[r2SCAN] δ-WC: volume = 10.5 Å³ per atom; vs observed: volume = 10.38 Å³/atom (diffraction)
[r2SCAN] CsPo (Pbam), +3% biaxial strain in the (001) plane: volume = 50.6 Å³ per atom
[PBEsol] K2AgYb3S6 (potassium silver ytterbium sulfide) (C2/m): volume = 22.7 Å³ per atom
[PBEsol] Fe4Co2PdNi (P4mm), at 4 GPa: volume = 11.3 Å³ per atom
[rev-vdW-DF2] CdSn2O3 (cadmium tin oxide) (P4mm): volume = 17.9 Å³ per atom
[r2SCAN] Ba2SrCdTe4 (barium strontium cadmium telluride) (Imma), ordered, space group Imma, 46% unlike pairs: volume = 38.4 Å³ per atom
[r2SCAN] Hf3ScP2 (P-4m2): volume = 17.5 Å³ per atom
[r2SCAN] ordered Mn8Sn0.5Ge0.5 (C2/m): volume = 11.2 Å³ per atom
[r²SCAN+D3(BJ)] HfSnS4 (C2/m), -3% biaxial strain in the (100) plane: volume = 21.8 Å³ per atom
[HSE06] NbAu intermetallic (P4/mmm), (001) biaxial strain, ε = +1%: volume = 17.4 Å³ per atom
[HSE06] TaZrW2C4 (tantalum zirconium tungsten carbide) (P2/m): volume = 10.9 Å³ per atom
[r2SCAN] RuIn3 (P42/mnm), -1.5% biaxial strain in the (110) plane: volume = 22.1 Å³ per atom
[PBEsol] HAlSO5 (C2/c): volume = 9.6 Å³ per atom
[rVV10] C12H12Br2Cl2AuN2 (P-1), +2.4% axial strain in the [100] direction: volume = 12.3 Å³ per atom
[PET-OMAD-S (machine-learned potential)] Ag12InSn2 intermetallic (I4/m): volume = 17.8 Å³ per atom
[MACE-MPA-0 (machine-learned potential)] Co2Pd3Ni intermetallic (C2/m): volume = 13.4 Å³ per atom
[PBEsol] KScRu2O6 (potassium scandium ruthenium oxide) (P4/mmm): volume = 11.3 Å³ per atom
[HSE12] MgSc2O (magnesium scandium oxide) (R-3m): volume = 17.1 Å³ per atom
[r²SCAN+D3(BJ)] C6H2Cl2O4 (P21/c), (001) biaxial strain, ε = +2%: volume = 12.3 Å³ per atom; vs observed: unstrained C6H2Cl2O4 (P21/c): volume = 12.31 Å³/atom (100 K, diffraction)
[PBEsol] antiperovskite Sc3InN (Pm-3m), P = 1.5 GPa: volume = 17.0 Å³ per atom; vs observed: Sc3InN (Pm-3m) at ambient pressure: volume = 17.60 Å³/atom (diffraction)
[WC] Cd3SnSe3Te (Amm2): volume = 24.7 Å³ per atom
[HISS] Pb2WTiO6 (C2/m): volume = 12.3 Å³ per atom
[r2SCAN] SrCa2Sn4 intermetallic (Immm): volume = 31.6 Å³ per atom
[PBEsol] Ni5Al6 intermetallic (Immm): volume = 12.5 Å³ per atom